First-principles data

Compound & Symmetry & Case & Method & Remark & Result & lab value \\
\hline
PaTaO5 & C2/c, no. 15 & - & an optimally tuned hybrid with spin-orbit coupling & - & calculated band gap 4.88 eV & - \\
Ca7Ge6 & Pnma & - & r²SCAN & - & volume 25.6 Å³/atom & volume = 25.75 Å³/atom (diffraction) \\
X2-LSO & - & As$_{Si}$ & the study of a defect in HSE06 (with r2SCAN's lattice and size correction) & - & defect's donor level by HSE06, below the conduction-band bottom 2.17 eV; defect's acceptor level by HSE06, above the valence-band top 4.06 eV; defect's deepest level by HSE06, from the nearer band edge 2.17 eV & - \\
Hf$_2$N$_2$S (0001) & P$\bar{3}$m1, trigonal & - & r2SCAN+rVV10 & - & ionization energy 6.79 eV & - \\
CaGeSe$_2$ & Pm, monoclinic & - & r2SCAN+rVV10 & - & volume 25.1 Å³/atom & - \\
Y2Ni12As7 & P-6 & (10-10) surface, no spin & r²SCAN & - & surface energy 1.06 J/m2 & - \\
Ba$_4$As$_3$ (100) & I$\bar{4}$3d, cubic & - & RPBE & - & adsorption energy of H by RPBE 0.45 eV; adsorption energy of CH3 by RPBE 1.34 eV; adsorption energy of H less that of CH3 by RPBE -0.90 eV & - \\
Bi$_2$TeS$_2$ & R3m, rhombohedral & - & HSE & - & calculated band gap 1.33 eV & - \\
Hg$_7$PtIn$_{32}$Se$_{24}$ & P1, triclinic & - & r2SCAN+rVV10 & - & net moment 0.00 μB/atom & - \\
Li3TlNb8O22 & P1 & - & r2SCANh & - & calculated band gap 3.19 eV & - \\
CdZnTe2 & P-4m2 & - & r2SCAN+rVV10 & - & elongation of the equilibrium shape 1; flatness of the equilibrium shape 1.023; share of the equilibrium shape on its main form of face 66 %; mean surface energy of the equilibrium shape 0.40 J/m²; formation energy of a 5 nm particle -0.412 eV per atom; sphericity of the equilibrium shape 0.91 & - \\
GeSbTe3 & R-3 & - & r2SCAN+rVV10 & - & net moment 0.00 μB/atom & - \\
Ni$_2$VTe$_3$ & P6$_3$/mmc, hexagonal & - & r2SCAN+rVV10 & - & net moment 0.00 μB/atom & - \\
Ca2AgAu2 & Immm & - & r²SCAN & - & density 8.25 g/cm³; energy above competing phases 21 meV/atom; cohesive energy 3.44 eV/atom; states at Fermi level 0.41 per eV per atom & - \\
LaAg$_2$ & Imma, orthorhombic & - & r²SCAN & - & bulk modulus 61 GPa & - \\
KNa2NiO2 & I4/mmm & - & r²SCAN & the magnetic order is undecided & net moment 0.00 μB/atom & - \\
ZrIrSi & Pnma, orthorhombic & - & LDA & - & bulk modulus 228 GPa & - \\
calcium titanate-type magnesium aluminate & - & - & r²SCAN & - & shear modulus 134 GPa; Young's modulus 334 GPa & MgAl2O4 (Fd-3m): shear modulus = 108 GPa, Young's modulus = 250 GPa (ceramic) \\
K2Zn3SiAs4 & C222 & - & r2SCAN+rVV10 & - & density 4.39 g/cm³; energy above competing phases 25 meV/atom; cohesive energy 2.83 eV/atom & - \\
PbGe$_3$ (001) & P$\bar{4}$m2, tetragonal & - & r2SCAN+rVV10 & - & surface energy 0.78 J/m2 & - \\
ErRhP & I4$_1$md, tetragonal & - & r²SCAN & - & shear modulus 46 GPa; Young's modulus 125 GPa & - \\
aluminum tantalate & C2/m, monoclinic & - & the study of doping limits (r2SCAN, against HSE06's band edges) & - & p-type doping limit above the valence-band top 1.85 eV; n-type doping limit below the conduction-band bottom 0.14 eV & - \\
LuScN2 & R-3m & - & PBE0 & - & calculated band gap 1.48 eV & - \\
Hf6FePb2 & P-62m & - & r²SCAN & - & shear modulus 50 GPa; Young's modulus 132 GPa & - \\
Ba$_7$ScW$_8$O$_{32}$ & P1, triclinic & - & GGA-PBEsol & - & largest atomic moment 0.14 μB & - \\
Ba7MgTa16O48 & Cm & - & B3LYP & - & energy of formation -3.28 eV/atom & - \\
Fe$_4$Co$_5$ & I4/mmm, tetragonal & - & r2SCAN, from the Fermi surface & - & mean plasma frequency 6.80 eV & - \\
ScHf$_5$ & P$\bar{6}$2m, hexagonal & - & BEEF-vdW & - & volume 22.6 Å³/atom & - \\
TbBiO$_2$Cl$_2$ & P4/nmm, tetragonal & - & r2SCAN+rVV10 & - & energy of formation -2.52 eV/atom & - \\
Ti$_3$AsN & Cmcm, orthorhombic & - & GGA-PBEsol & - & volume 12.9 Å³/atom & - \\
CuNb$_8$Mo$_3$O$_{30}$(O$_2$) & P1, triclinic & - & r²SCAN & the magnetic order is undecided & net moment 0.02 μB/atom & - \\
B2 LuAu & - & - & r²SCAN & - & net moment 0.00 μB/atom & - \\